DFT results

According to HSE06@PBE, RbAuC$_{2}$N$_{2}$ (R$\bar{3}$) (+1.6% equibiaxial strain in (0001), other strain components zero) has a calculated smallest direct gap of 4.363 eV.
At the GW (G0W0@PBEsol) level, KSbS$_{2}$ (R$\bar{3}$m) shows a calculated smallest direct gap of 2.020 eV. Experimentally, KSbS2 (C2/c) has a band gap of 1.67 eV (polycrystal, 300 K, database entry flagged as not calculated).